Simulation summary

BiInNb6 (Pm-3, #200) | OFR2 | mean atomic volume: 18.6 Å^3/atom
AsCo2LaSb (Fmm2, #42) | DFT-r2SCAN | mean atomic volume: 18.8 Å^3/atom
Cd4PbSe5 (Imm2, #44), shear strain of +5.4% between the [100] and [010] directions | DD-RSH-CAM+SOC | calculated minimum direct energy gap: 2.393 eV
CdPt4Sc (F-43m, #216) | MACE-MPA-0 (machine-learned potential) | bulk modulus B0: 161 GPa
Ag4Al (Cmmm, #65) | DFT-HSE06 | lowest zone-centre optic mode frequency (negative when imaginary): 55.62 cm-1
Ir2PdSi2 (P4/mbm, #127) | SevenNet-0 (machine-learned potential) | bulk modulus B0: 246 GPa
Cd2F6Sr (P-31m, #162) | DFT-HSE06 | calculated band gap Eg: 6.15 eV
chalcopyrite ZnSiAs2 (I-42d), at 1 GPa | DD-RSH-CAM | calculated band gap Eg: 1.76 eV [experiment: ZnSiAs2 (I-42d) at ambient pressure: band gap 1.7 eV]